* trigonal Ba8 Nb4 O24 Ti3 (P3m1): HSE cell volume per atom 14 Å³ per atom
* cubic Mg1 Se4 Zn3(1 0 0) slab (P-43m): the study of adsorption in HSE06 (starting from r²SCAN's structures) adsorption energy E<sub>ads</sub> of CO calculated with the HSE06 hybrid functional -0.09 eV
* monoclinic Al3 N4 Y1 (Cm), interstitial hydrogen atom (H<sub>i</sub>): r²SCAN E<sub>bind</sub> (single H interstitial) -1.20 eV, relaxation volume of one H interstitial 8.2 Å^3, total magnetic moment of the cell with one extra H atom relative to the pristine cell 1 μB
* alpha-lithium metagallate (R-3m): r²SCAN shear modulus 88 GPa, E 218 GPa
* orthorhombic Pt5 Ta1 Ti2(1 0 0) slab (Ibam): r²SCAN surface energy 2.1 J m-2
* monoclinic Co2 Nb4 Pt1 Se12(4 0 -3) slab (C2/m), spin-restricted: r²SCAN+rVV10 WF 5.4 eV
* zircon-type lutetium(III) phosphate: an estimate of Ce³⁺'s light (PBEsol ΔSCF and a learned potential's force constants) estimated Ce³⁺ Stokes shift 0.08 eV, est. emission FWHM per band (Ce³⁺ doublet, 300 K) 128 meV
* monoclinic O4 Sn1 Zr1(1 1 -1) slab (P2/c): r²SCAN non-dissociative H<sub>2</sub> adsorption energy with the r2SCAN functional -0.18 eV
* rhombohedral N4 Sc5(0001) slab (R-3m): r²SCAN (remark: on (0001), next to Sc) r²SCAN co-adsorption energy of adjacent H<sub>2</sub> fragments -2.51 eV
* triclinic O12 Sc4 Ti3 (P-1), gap: HSE06, wavelength: 589, thickness: 500: r²SCAN computed Kane energy parameter of the lowest vertical band-to-band transition 0.02 eV
* orthorhombic Bi1 Ca2 Na3 O6 (Fddd): r²SCAN cell volume per atom 13 Å³ per atom; vs experiment: volume 13.41 Å³/atom (294 K, diffraction)
* LiTaO3 (Pnma): r²SCANh magnetic moment 0.0 Bohr magnetons per atom
* monoclinic C3 Nb1 Ti5 (C2/m): r²SCAN mass density 5.10 g/cm^3, energy relative to competing phases 42 meV atom⁻¹, cohesive energy 6.57 eV per atom, density of states at the Fermi level 0.56 per eV per atom
* orthorhombic cadmium hafnate (Pnma): r²SCAN mass density 9.06 g/cm^3, energy relative to competing phases 20 meV atom⁻¹, cohesive energy 5.97 eV per atom
* rhombohedral Ge1 O56 Si7 V16 (R-3): r²SCAN formation energy per atom -2.5 eV per atom
* Li12Fe3Ge(HPO4)4(PO4)4 (P-1): r²SCAN+U cell volume per atom 10 Å³ per atom